Compound & Symmetry & Case & Theory & Remark & Result & experimental value \\
\hline
monoclinic Tm$_2$O$_3$ & - & - & r2SCAN meta-GGA & - & volume 13 Å^3/atom & Tm2O3 (Ia-3): volume = 14.43 Å³/atom (diffraction) \\
protactinium rhenium carbide (Pa$_2$ReC$_2$) & I4/mmm, no. 139 & - & r2SCAN meta-GGA & - & modulus of rigidity (G) 49 GPa; E 136 GPa & - \\
BHS & R3m, no. 160 & - & vdW-DF3-opt2 & - & D$_{calc}$ 1.94 g/cc; energy relative to competing phases 36 meV atom⁻¹ & - \\
lead hafnium oxide (Pb$_2$HfO$_6$) & Pnnm, no. 58 & carriers: electrons, per-atom: 0.1 & r2SCAN meta-GGA & - & SC transition temperature (r2SCAN, electron-doped, 0.1 e⁻/atom) 16.9 K; r2SCAN superconducting transition temperature from anisotropic theory with 0.1 added electrons per atom 16.1 K; electron-phonon coupling strength calculated with r2SCAN for 0.1 added electrons per atom 1.40; ω$_{log}$ (r2SCAN, electron doping of 0.1 e/atom) 11.8 meV & - \\
ordered Cs$_{0.5}$K$_{0.5}$AlO$_2$ & Pca2$_1$, no. 29 & - & r2SCAN meta-GGA & - & D$_{calc}$ 3.81 g/cc; energy relative to competing phases 22 meV atom⁻¹; E$_{coh}$ 5.28 eV/atom & - \\
Ag$_2$CdSiTe$_4$ & Pmn2$_1$, no. 31 & - & r2SCAN meta-GGA & - & formation enthalpy -0.2 eV/atom & - \\
alpha-Bi$_2$O$_2$(SeO$_3$) & Aem2, no. 39 & - & HSE06, on the structure from r2SCAN+rVV10, of the electrons alone, at long wavelengths & - & HSE06 birefringence 0.114; refractive index n (HSE06) 2.129 & - \\
NbGeSb & P4/nmm, no. 129 & spin-orbit: if heavy & Ziman's formula (on r2SCAN's electron-phonon coupling, with PBEsol's spin-orbit correction) & - & d ln ρ$_e$-ph/dT at room temperature (r2SCAN, SOC-corrected where applicable) 0.373 % per K & - \\
Ca4GeSi & Cmmm & - & r2SCAN, with independent particles & - & k (film, λ = 365 nm) 1.72; film n at 365 nm 1.48 & - \\
V7Fe17Ga4Al4 & P4/mmm & - & r2SCAN meta-GGA & the magnetic order is undecided & largest local moment 2.72 Bohr magnetons; saturation magnetization 0.35 T; magnitude of the spin polarization at the Fermi level 25 %; magnetic energy difference ΔE = E$_{other}$ − E$_{FM}$ (lowest-energy other order) 0.0 meV per magnetic atom & - \\
yttrium indium rhodium oxide (Y$_3$InRh$_4$O$_{12}$) & Pm, no. 6 & gap: own, wavelength: 193, period: 100, width: 30, height: 150 & Meep, on r2SCAN with the gap of VASP's r2SCAN & - & extinction ratio of the wire grid at 193 nm 31.7 dB; wire-grid transmission for the passed polarisation at 193 nm 28 % & - \\
calcite LuBO3 & R-3c & - & PBEsol, Reuss's bound at 300 K & - & PBEsol Reuss bulk modulus K$_R$ at room temperature 145.7 GPa & - \\